DFT results

With r2SCAN, we obtain for cubic Cs3AlF6 (Fm-3m) (-1% uniaxial strain along [110]) an εs of 9.0.

Calculations on Nb4C3N (Pm-3m) (on the lattice of Zr4C3N) with PBEsol (remark: doubtful) yield a near-Fermi-level density of states (DOS, window half-width ≈ 0.2 eV) of 0.446 states/eV per atom.

With PBE, we obtain for tetragonal Ca2CoPd2As4 (I4/mmm) a highest spin magnetic moment among all atomic sites of 0.000 Bohr magnetons.

With r2SCAN+rVV10, we obtain for CuInC2O6 (R-3) (+2.25% biaxial strain in the (0001) plane) a calculated Eg (direct) of 0.393 eV.

Calculations on Ti2PtNiSi4 (Pm) with PET-OMat-S (machine-learned potential) yield a mean atomic volume of 14.6 Å3/atom.

Calculations on orthorhombic PbGe2SiO8 (Cmm2) with PET-OMAD-S (machine-learned potential) yield a mean atomic volume of 10.1 Å3/atom.

Calculations on tetragonal YAl4N5 (I4/m) with PBE yield a harmonic average of the effective mass of holes over crystal directions of 0.451 m_0, a VRH shear modulus G of 119.5 GPa, a Hill-averaged Young's modulus of 300.8 GPa, a C11 of 423.1 GPa and a C12 of 127.4 GPa.

With r2SCAN+rVV10, we obtain for rhombohedral ScBiFe2O6 (R3) (spin-paired calculation) (remark: doubtful: it includes the strain energy of another functional's geometry) an E − EFM (reference started ferromagnetic) of 1091 meV per Fe atom.

With LDA, we obtain for hexagonal Laves phase ScFe2 (+2% (0001) biaxial strain) a magnetic moment per atom of 0.75 μB per atom. Measurements on unstrained ScFe2 (P63/mmc) find a net moment of 0.967 μB/atom (at 4.2 K, by magnetometry).

With PBE, we obtain for Ga5AlP6 (P3m1) (+0.5% uniaxial strain along [1-100]) a mean atomic volume of 20.9 Å3/atom.

With MACE-MPA-0 (machine-learned potential), we obtain for monoclinic HfNb2TiC4 (C2/m) a ΔHf of -0.77 eV atom⁻¹.

Calculations on zinc-blende Si0.5Ge0.5 with PBEsol (remark: without LO-TO splitting) yield an ω_max(Γ) of 406 cm^-1. Experiment gives Si0.5Ge0.5 (diamond-type random alloy, Fd-3m) a highest zone-centre phonon of 490 cm⁻¹ (film, 300 K, Raman scattering).